DFT results

r2SCAN+rVV10 run on hexagonal Pd2Ge finished: formation energy per atom = -0.54 eV per atom
HSE06+D3 run on BiTaO4 (Pnna) finished: formation energy per atom = -2.27 eV per atom
MACE-MPA-0 (a learned potential that was trained on PBE), at its own relaxed structure and not DFT's run on delta-TaN (Fm-3m) finished: formation energy per atom = -0.85 eV per atom [observed: TaN (phase not stated): formation enthalpy = -58.2 kcal/mol (298 K)]
HSEsol run on wolframite-type MoMnO4 (P2/c) finished: formation energy per atom = -2.07 eV per atom [observed: MoMnO4 (C2/m): formation enthalpy = -1190 kJ/mol (298 K, thermochemical tables)]
HSE06, corrected for spin-orbit coupling run on EuBiW2O9 (Pnma) finished: formation energy per atom = -2.15 eV per atom
BEEF-vdW run on YCl3 (C2/m) finished: formation energy per atom = -2.48 eV per atom [observed: formation enthalpy = -974.3 kJ/mol (298 K)]
DFT-PBEsol run on Sr4V2O4(Se2O5)(SeO3)4 (Fdd2) finished: formation energy per atom = -1.84 eV per atom
revPBE+D3 run on beta-Ga2Se3 (Cc) finished: formation energy per atom = -0.57 eV per atom [observed: Ga2Se3 (phase not stated): formation enthalpy = -406 kJ/mol (298 K, emf cell)]
rVV10 run on Au2Tm (I4/mmm) finished: formation energy per atom = -0.90 eV per atom
HSE06, corrected for spin-orbit coupling run on zinc-blende InSb (F-43m) finished: formation energy per atom = -0.23 eV per atom [observed: formation enthalpy = -7.44 kcal/mol (298 K)]
optB86b-vdW run on Al3SrLiN4 (P-1) finished: formation energy per atom = -1.34 eV per atom
r2SCAN+D3 run on Na2SiO3 (Cmc2_1) finished: formation energy per atom = -2.60 eV per atom [observed: formation enthalpy = -1554.9 kJ/mol (298 K)]